First-principles data

1. GaTi₂ [Immm, orthorhombic]: PBEsol density of states within about 0.2 eV of the Fermi energy 0.737 states/eV per atom, mean Fermi velocity ⟨v_F⟩ 2.668 10⁵ m/s, polarization-averaged intraband plasma energy 3.382 eV, mean ρ_0 × λ over crystal directions 16.42 10⁻¹⁶ Ω m²
2. Sn₂Au₂Ca [I4/mmm, tetragonal]: HSE06 density of states within about 0.2 eV of the Fermi energy 0.287 states/eV per atom
3. CuNiAgHf [Pmmm, orthorhombic], keeping the HfRhNiCu lattice: HSE06 density of states within about 0.2 eV of the Fermi energy 0.653 states/eV per atom, spin polarisation near the Fermi level -0.64 %, max. atomic spin moment m_s 0.517 μB
4. Mn₅Si [Cmmm, orthorhombic], external pressure of 2 GPa: PBEsol density of states within about 0.2 eV of the Fermi energy 1.205 states/eV per atom, spin polarisation near the Fermi level 40.57 %, max. atomic spin moment m_s 2.130 μB
5. Al5Ge [Cmmm]: r2SCAN density of states within about 0.2 eV of the Fermi energy 0.381 states/eV per atom, polarization-averaged intraband plasma energy 11.03 eV, mean ρ_0 × λ over crystal directions 5.946 10⁻¹⁶ Ω m²
6. Hf₃S₂Se₃Te [P3m1, trigonal], -2.4% biaxial strain in (0001), no Poisson relaxation: optB88-vdW density of states within about 0.2 eV of the Fermi energy 0.178 states/eV per atom
7. Ta₄GeSi [I422, tetragonal], keeping the Hf₄GeSi lattice: HSE12 density of states within about 0.2 eV of the Fermi energy 0.395 states/eV per atom
8. Sr2Cr3As2O2 [I-4m2]: LDA+U density of states within about 0.2 eV of the Fermi energy 0.359 states/eV per atom, spin polarisation near the Fermi level 20.97 %, max. atomic spin moment m_s 3.794 μB [expt.: Sr2Cr3As2O2 (I4/mmm): ordered moment = 3.1 μB (for Cr, 4 K, neutron powder diffraction)]